DFT (PBEsol) predicts that α-Zr (P63/mmc) (remark: without LO-TO splitting) has a highest zone-center phonon frequency of 160 cm⁻¹.
DFT (PBEsol) gives double perovskite Sr2GaTaO6 (Fm-3m) (under biaxial strain of +3% in the (110) plane, other dimensions fixed) (remark: without LO-TO splitting) a highest zone-center phonon frequency of 789 cm⁻¹.
PET-OMAD-S (machine-learned potential) predicts that TiNbMo4 (P2/m) (remark: without LO-TO splitting) has a highest zone-center phonon frequency of 269 cm⁻¹.
SevenNet-l3i5 (machine-learned potential) predicts that AgNiCu2 (P4mm) (remark: without LO-TO splitting) has a highest zone-center phonon frequency of 240 cm⁻¹.
DFT (PBE) gives hcp Sc (P63/mmc) (remark: without LO-TO splitting) a highest zone-center phonon frequency of 229 cm⁻¹. Experiment gives it a highest zone-centre phonon of 230.5 cm⁻¹ (inelastic neutron scattering).
DFT (PBEsol) gives LaYAl2O6 (P-3m1) (remark: without LO-TO splitting) a highest zone-center phonon frequency of 874 cm⁻¹.
SevenNet-0 (machine-learned potential) predicts that fluorite-type NiSi2 (remark: without LO-TO splitting) has a highest zone-center phonon frequency of 308 cm⁻¹.
DFT (PBEsol) predicts that CuPt-ordered InGaP2 (R3m) (+3% biaxial strain in the (0001) plane, other dimensions held) (remark: without LO-TO splitting) has a highest zone-center phonon frequency of 332 cm⁻¹. As measured, unstrained InGaP2 (alloy, F-43m) has a highest zone-centre phonon of 372 cm⁻¹ (infrared transmission).
DFT (PBEsol) gives CdHgSSe (R3m) (at a pressure of 2 GPa) (remark: without LO-TO splitting) a highest zone-center phonon frequency of 262 cm⁻¹.
DFT (PBEsol) gives CdZnSe2 (R3m) (remark: without LO-TO splitting) a highest zone-center phonon frequency of 211 cm⁻¹.
MACE-MPA-0 (machine-learned potential) predicts that Cd5OSe4 (I4/mmm) (remark: without LO-TO splitting) has a highest zone-center phonon frequency of 469 cm⁻¹.
DFT (PBE) predicts that CsCl-type RuSi (applied [001]–[110] shear of +2.4%) (remark: without LO-TO splitting) has a highest zone-center phonon frequency of 251 cm⁻¹.
r2SCAN meta-GGA gives rock-salt CaTe (Fm-3m) (remark: without LO-TO splitting) a highest zone-center phonon frequency of 160 cm⁻¹.
PET-OMat-S (machine-learned potential) gives Al3PAsSb (Cm) (remark: without LO-TO splitting) a highest zone-center phonon frequency of 404 cm⁻¹.
DFT (PBE) gives rosiaite-type PbSb2O6 (at a pressure of 3 GPa) (remark: without LO-TO splitting) a highest zone-center phonon frequency of 634 cm⁻¹.
MACE-MPA-0 (machine-learned potential) predicts that W4CoP (P4/mcc) (remark: without LO-TO splitting) has a highest zone-center phonon frequency of 272 cm⁻¹.